Simulation summary

According to HSEsol, CaNi3B in P4mm (on the lattice of CaPt3B) (remark: doubtful: a control may not isolate what it is meant to, or may not be quite as described) has a density of states within about 0.2 eV of the Fermi level of 0.372 states/eV per atom.

According to r²SCAN, tetragonal molybdenum digermanide (uniaxial [100] strain of -3.6%) has a density of states within about 0.2 eV of the Fermi level of 0.218 states/eV per atom, a mean Fermi velocity of 4.097 10⁵ m/s, an energy relative to the unstrained cell of 19.05 meV/atom and a uniaxial stress, positive in tension of -11.23 GPa.

According to WC, PtAg3 in Pm-3m (+2% uniaxial strain along [001], other dimensions held) has a density of states within about 0.2 eV of the Fermi level of 0.329 states/eV per atom, a mean Fermi velocity of 8.686 10⁵ m/s, an energy relative to the unstrained cell of 3.337 meV/atom and a uniaxial stress, positive in tension of 3.430 GPa.

At the HISS level, orthorhombic V3C2N in Immm (biaxially strained by +1.5% in the (001) plane) shows a volume of 8.7 Å³/atom.

According to PET-OMat-S (machine-learned potential), trigonal PbSi2CGe2 in P3m1 (+3% biaxial strain in (11-20), no Poisson relaxation) has an energy relative to the unstrained cell of 18.97 meV/atom and a mean in-plane stress, positive in tension of 4.452 GPa.

At the PBEsol level, monoclinic CaSbO2Cl in P21/m (biaxially strained by +1% in the (001) plane) shows a volume of 18.9 Å³/atom.

According to MS1, PdAl in P213 (+1% biaxial strain in the (001) plane) has a computed band gap of 0.00 eV.

In the lab, ZrO2 (P21/c) at ambient pressure shows a volume of 11.88 Å³/atom (diffraction). According to SCAN, rutile-type zirconia in P42/mnm (pressurized to 4 GPa) has a volume of 12.6 Å³/atom.